Computed values

BaIr₂O₆ (P3̄1m) | DFT (r2SCAN) | formation energy from the elements -1.41 eV atom⁻¹
Ag₄NiMnAl₂O₈ (P2/m) | r²SCAN+U (remark: the magnetic order is undecided) | maximum local magnetic moment 2.66 μB | J_s 0.06 T | min(E_non-FM) − E_FM -23 meV per magnetic atom
trigonal magnesium arsenide, temperature: 900, bands: hse06, carriers: electrons, doping: 19 | r²SCAN's bands fitted to HSE06's (with spin-orbit coupling) | input bandgap (HSE06+SOC) 1.49 eV
Co2OsGe4 (I41/a), (112) surface, no spin | DFT (r2SCAN) | surface energy per unit area 1.63 J m⁻²
ScHS (P4₂mc) | DFT (r2SCAN) | formation energy from the elements -1.56 eV atom⁻¹
Cu3TaTe4 (P-43m), temperature: 300 | Boltzmann equation in PET-MAD, on a structure that the potential relaxed and DFT didn't | direction-averaged lattice thermal conductivity at 300 K from the phonon BTE with a machine-learning interatomic potential 5.83 W/(m·K) | BTE-calculated κ_latt in the direction of easiest heat flow at 300 K (ML interatomic potential) 5.83 W/(m·K) | lowest principal lattice thermal conductivity (LTC) at 300 K from a phonon BTE calculation with a machine learning potential (MLP) 5.83 W/(m·K) | anisotropy factor κ_lat(max)/κ_lat(min) at T = 300 K from the BTE with MLIP force constants 1.00 | mean phonon thermal conductivity κ_ph at 300 K for isotopically pure material (Boltzmann transport, machine-learned force field) 5.91 W/(m·K) | mode-averaged relative phonon linewidth ⟨Γ/ω⟩ (MLFF + BTE, 300 K) 1.30 %
La₂NbRh₃Be₁₂ (P6/mmm) | DFT (r2SCAN) | bulk resistivity at room temperature 28.8 micro-ohm cm
BaCu₂O₄ (Fmmm) | r²SCAN+U | computed electronic band gap 1.18 eV
Rb4Sr28Sn11Bi28 (P23) | hybrid DFT (HSE06) | computed E_g (direct) 0.80 eV
Dy4Mg2ZrSiO12 (P-1) | DFT (r2SCAN) | atomic volume 11.3 Å³/atom
BeCdGe₂P₄ (I4̄) | DFT (r2SCAN) | aa component of the lattice thermal conductivity tensor at 300 K (BTE with r2SCAN force constants) 21.45 W/(m·K) | b-axis lattice thermal conductivity at 300 K from the Boltzmann transport equation with r2SCAN 21.45 W/(m·K) | κ_L,c(300 K) from DFT (r2SCAN) + phonon BTE 17.59 W/(m·K) | κ-weighted median phonon MFP (r2SCAN, BTE, 300 K) 398.9 nm | isotopically pure average lattice thermal conductivity at 300 K (r2SCAN, BTE) 21.83 W/(m·K) | fractional four-phonon contribution to the inverse lifetime of heat-carrying phonons at 300 K from Boltzmann transport theory at the r2SCAN level 6.4 %
ZnGaO(PO₄) (P2₁/c) | DFT (r2SCAN) | computed electronic band gap 3.23 eV
Co₃Ni₄CuSi₁₆(112̄0) surface (R3̄m), ISPIN = 1 | DFT (r2SCAN) | surface energy per unit area 1.49 J m⁻²
TiTa₂B₃ (Cmcm) | r²SCAN+D4 | formation energy from the elements -0.94 eV atom⁻¹
Ag₂BeSiO₄ (C222₁) | HSE06 with spin-orbit coupling where it matters | effective mass of electrons 0.47 m_e
ScGaRh₂O₆ (R3) | DFT (r2SCAN) | total magnetic moment per atom 0.00 μ_B/atom
AgBiTi₂O₆ (R3) | r²SCAN with the gap of HSE06, with independent particles | extinction coefficient k of the film at 633 nm 0.00 | film n at 633 nm 2.48
K₇Na₂LiTe (P6̄m2) | DFT (r2SCAN) | modulus of rigidity (G) 2 GPa | modulus of elasticity in tension 4 GPa
titanium(III) oxyfluoride (TiOF) (P4/mmm) | DFT (r2SCAN) | bulk modulus B 202 GPa
copper(II) gallate (CuGa₂O₄) (I4₁/amd), temperature: 300 | Boltzmann equation in r²SCAN+U | mean phonon Γ/ω at 300 K (r2SCAN+U BTE) 4.62 % | coherence fraction κ_C/κ_L at 300 K (r2SCAN+U, BTE) 19.33 %
IrPtP₃S (P2₁), temperature: 300 | DFT (r2SCAN) | maximum directional lattice thermal conductivity at 300 K from the Boltzmann transport equation with r2SCAN 50.32 W/(m·K) | isotopically pure average lattice thermal conductivity at 300 K (r2SCAN, BTE) 48.74 W/(m·K) | fractional four-phonon contribution to the inverse lifetime of heat-carrying phonons at 300 K from Boltzmann transport theory at the r2SCAN level 2.4 % | κ-weighted median phonon MFP (r2SCAN, BTE, 300 K) 270.6 nm | aa component of the lattice thermal conductivity tensor at 300 K (BTE with r2SCAN force constants) 46.36 W/(m·K) | b-axis lattice thermal conductivity at 300 K from the Boltzmann transport equation with r2SCAN 50.32 W/(m·K)
Ga₃Al₆Sb₅As₄ (Imm2) | r²SCAN+rVV10 | atomic volume 25.9 Å³/atom
ScGe₃(221) surface (Pm3̄m) | DFT (r2SCAN) | vacuum work function 4.24 eV
thionyl fluoride (SOF₂) (Pmn2₁), element: S, hole: whole | DFT (r2SCAN) | first peak position above the first inflection point 0.6 eV
1T-RhTe2 (P-3m1) | DFT (r2SCAN) | photon-energy span of the hyperbolic band 0.00 eV | chroma √(a*² + b*²) 2 | perceptual lightness L* 81 | red–green coordinate a* -2 | b* component in CIE L*a*b* color space 0.0 | minimum plasma energy over polarizations 4.58 eV
Ti₃W₄C₇(011̄8) surface (R3̄m) | DFT (r2SCAN) | surface energy per unit area 3.04 J m⁻²
AlSiO₂N (Cc) | DFT (r2SCAN) | total magnetic moment per atom 0.00 μ_B/atom
Li₃B₄C₄ (P2/m) | DFT (r2SCAN) | modulus of rigidity (G) 85 GPa | modulus of elasticity in tension 211 GPa
GaIrSe3 (P-3m1) | r²SCAN+rVV10 | formation energy from the elements -0.49 eV atom⁻¹
aluminum nitride (AlN) (Fm3̄m) | hybrid DFT (HSE06) | computed E_g (direct) 7.26 eV [experiment: AlN (F-43m): smallest direct gap 5.93 eV (film, spectroscopic ellipsometry)]
Zn₃MnO₄ (P4̄3m), temperature: 300 | r²SCAN+U | 4-phonon to total scattering rate ratio τ_4ph⁻¹/τ_tot⁻¹ for heat-carrying modes (phonon BTE, r2SCAN+U, 300 K) 15.6 % | mean free path at which the normalized cumulative κ_ph reaches 0.5 at 300 K in r²SCAN+U BTE calculations 97.6 nm | increase in κ_L for isotopically pure versus natural material at 300 K in r2SCAN+U 6.6 %
LaCuO2 (R-3m), temperature: 300, grain: 20 | Boltzmann equation in PET-MAD, on a structure that the potential relaxed and DFT didn't | direction-averaged lattice thermal conductivity at 300 K from the phonon BTE with a machine-learning interatomic potential 14.50 W/(m·K) | BTE-calculated κ_latt in the direction of easiest heat flow at 300 K (ML interatomic potential) 15.81 W/(m·K) | lowest principal lattice thermal conductivity (LTC) at 300 K from a phonon BTE calculation with a machine learning potential (MLP) 13.84 W/(m·K) | anisotropy factor κ_lat(max)/κ_lat(min) at T = 300 K from the BTE with MLIP force constants 1.14 | mean phonon thermal conductivity κ_ph at 300 K for isotopically pure material (Boltzmann transport, machine-learned force field) 14.55 W/(m·K) | mode-averaged relative phonon linewidth ⟨Γ/ω⟩ (MLFF + BTE, 300 K) 2.68 %